{"formula": "Pd3VZr2Si3", "sg": "Amm2, no. 38", "xc": "DFT-PBE", "net moment [μB/atom]": 0.10}
{"formula": "GaInPSb", "sg": "R3m, no. 160", "xc": "DFT-PBEsol", "remark": "without LO-TO splitting", "top optical phonon [cm-1]": 338}
{"formula": "Al2GaInO6", "sg": "R3, no. 146", "case": "-1.6% uniaxial strain parallel to [0001]", "xc": "HSE06@PBE", "computed smallest direct gap [eV]": 4.771}
{"formula": "TiZrSn2O6", "sg": "Pmm2, no. 25", "case": "+1% uniaxial strain parallel to [001]", "xc": "MACE-MPA-0 (machine-learned potential)", "volume [Å³/atom]": 15.1}
{"formula": "Cs3As5O9", "sg": "P31m, no. 157", "xc": "DFT-PBE", "energy of formation [eV/atom]": -1.44}
{"formula": "willemite-II Si3N4", "sg": "I-43d", "case": "-1% biaxial strain in the (001) plane", "xc": "GFN1-xTB (tight binding)", "volume [Å³/atom]": 10.3, "observed": "unstrained Si3N4 (P63/m): volume = 10.40 Å³/atom (295 K, diffraction)"}
{"formula": "chalcopyrite InAgSe2", "sg": "I-42d, no. 122", "xc": "r2SCAN+rVV10", "computed smallest direct gap [eV]": 0.295, "observed": "band gap = 1.2 eV (polycrystal, 295 K, optical transmittance)"}
{"formula": "wolframite-type ScTaO4", "sg": "P2/c", "case": "+1.6% biaxial strain in the (100) plane", "xc": "DFT-PBEsol", "lattice constant a [Å]": 4.711, "lattice constant b [Å]": 5.762, "lattice constant c [Å]": 5.179, "density [g/cm³]": 6.851, "mean distance to the nearest neighbour [Å]": 1.961, "shortest distance from O to its first shell of neighbours [Å]": 1.901}
{"formula": "GaIn4AlTe3Se3", "case": "two-dimensional structure, biaxially strained in plane by +1.5%", "xc": "DFT-PBEsol", "remark": "doubtful", "ionization energy [eV]": 5.48}
{"formula": "Al2Nb", "sg": "Fm-3m, no. 225", "xc": "PET-OMat-S (machine-learned potential)", "volume [Å³/atom]": 20.4}
{"formula": "TiSi2", "sg": "Fm-3m, no. 225", "xc": "DFT-r2SCAN", "density of states at the Fermi level [states/eV per atom]": 1.296, "mean Fermi velocity [10⁵ m/s]": 3.359}
{"formula": "ScSe", "sg": "P63mc, no. 186", "xc": "DFT (LDA)", "remark": "doubtful: it includes the strain energy of another functional's geometry", "energy of formation [eV/atom]": -1.21}
{"formula": "TiHfPb2O6", "sg": "P4/mmm, no. 123", "xc": "DFT-HSE06", "computed band gap [eV]": 2.84}
{"formula": "CdAg2Li", "sg": "Fm-3m, no. 225", "xc": "DFT-PBEsol", "density [g/cm³]": 8.226, "mean distance to the nearest neighbour [Å]": 2.801, "lattice constant a [Å]": 6.468, "mean distance from the Cd site to its 8 nearest neighbours [Å]": 2.801}
{"formula": "AlGa2As3", "sg": "P3m1, no. 156", "case": "+2.4% (0001) biaxial strain, out-of-plane dimension fixed", "xc": "DFT-HSE06", "computed smallest direct gap [eV]": 1.095}
{"formula": "WS2", "sg": "Pa-3, no. 205", "xc": "AM05", "remark": "doubtful: it includes the strain energy of another functional's geometry", "energy relative to the R-3m structure [meV/atom]": 402.7}
{"formula": "PbZnSSe", "sg": "P3m1", "case": "+3% uniaxial strain along [0001]", "xc": "r2SCAN+rVV10", "computed smallest direct gap [eV]": 1.052}
{"formula": "SnGe", "sg": "P63/mmc, no. 194", "xc": "PET-OMAD-S (machine-learned potential)", "elastic Debye temperature [K]": 180.1}
{"formula": "Ir2W3Ti3", "sg": "Pmm2, no. 25", "case": "-1.2% equibiaxial strain in (001)", "xc": "DFT-PBEsol", "density of states within about 0.2 eV of the Fermi level [states/eV per atom]": 0.606, "energy relative to the unstrained cell [meV/atom]": 8.288, "mean in-plane stress, positive in tension [GPa]": -7.202}
{"formula": "InAlGa2Se6", "sg": "Cm, no. 8", "xc": "SevenNet-l3i5 (machine-learned potential)", "bulk modulus [GPa]": 19}
{"formula": "Ba2ScTaS6", "sg": "R-3", "xc": "PET-OMat-S (machine-learned potential)", "remark": "without LO-TO splitting", "top optical phonon [cm-1]": 425}
{"formula": "Fe2In4O9", "sg": "Pbam, no. 55", "xc": "PBE+U", "volume [Å³/atom]": 13.7}
{"formula": "ZnCdGe2O6", "sg": "R3, no. 146", "xc": "MACE-MPA-0 (machine-learned potential)", "elastic constant C44 [GPa]": 18.54, "Poisson's ratio (Hill average)": 0.307, "longitudinal speed of sound in a polycrystal [km/s]": 4.960, "transverse speed of sound in a polycrystal [km/s]": 2.618, "elastic Debye temperature [K]": 390.2}
{"formula": "SnGeO4", "sg": "I41md, no. 109", "case": "+1.5% equibiaxial strain in (001)", "xc": "rigid-ion Morse (force field)", "volume [Å³/atom]": 10.9}